Calculated properties

Calculations on cesium gold arsenide (Cs2AuAs) (No. 63) (-1.5% (001) biaxial strain) with HSE06 hybrid DFT yield a calculated VBM–CBM gap of 1.48 eV.
With HSE06 hybrid DFT, we obtain for barium silver niobium sulfide (BaAg2NbS4) (No. 23) a calculated VBM–CBM gap of 0.00 eV.
With HSE06 hybrid DFT, we obtain for hafnium zirconium oxide (Hf3ZrO8) (No. 115) (-1.5% (100) biaxial strain) a calculated VBM–CBM gap of 5.99 eV.
Calculations on Al3Ga3As4Sb2 (No. 8) with HSE06 hybrid DFT yield a calculated VBM–CBM gap of 0.71 eV.
Calculations on PtAg3 (P4/mmm) with TPSS yield a calculated VBM–CBM gap of 0.00 eV.
With BLYP, we obtain for Pt2PdAl (Fmmm) a calculated VBM–CBM gap of 0.00 eV.
Calculations on PtPdNi4 (F-43m) with DFT (PBEsol) yield a calculated VBM–CBM gap of 0.00 eV.
With HSE12+SOC, we obtain for intermetallic LuTi2Ga4 (No. 139) (uniaxial [001] strain of +3.6%, laterally clamped) a calculated VBM–CBM gap of 0.00 eV.
With r2SCAN+D3(BJ), we obtain for MoSTe (No. 8) (+1.5% [010] uniaxial strain) a calculated VBM–CBM gap of 0.86 eV.
Calculations on intermetallic LaTi2Zn (No. 123) with PBEsol+DMFT yield a calculated VBM–CBM gap of 0.00 eV.
With vdW-DF3-opt1, we obtain for ZrTl2Cl4IBr (No. 8) (+4.5% equibiaxial strain in (001), other strain components zero) a calculated VBM–CBM gap of 2.40 eV.
With HSE12s, we obtain for Zr3S4Te2 (No. 156) (-3% (0001) biaxial strain) a calculated VBM–CBM gap of 0.00 eV.
With OFR2, we obtain for tantalum titanium vanadium carbide (Ta3TiV2C6) (No. 99) a calculated VBM–CBM gap of 0.00 eV.
With mBEEF, we obtain for SnS2 (Fd-3m) a calculated VBM–CBM gap of 1.79 eV. In the lab, SnS2 (P-3m1) shows an optical gap of 2.29 eV (300 K, piezoreflectance).
With HSE06 hybrid DFT, we obtain for intermetallic HfSc2Ru3 (No. 123) a calculated VBM–CBM gap of 0.00 eV.
With DFT (PBEsol), we obtain for CsKNa2Te2 (P4mm) a calculated VBM–CBM gap of 1.88 eV.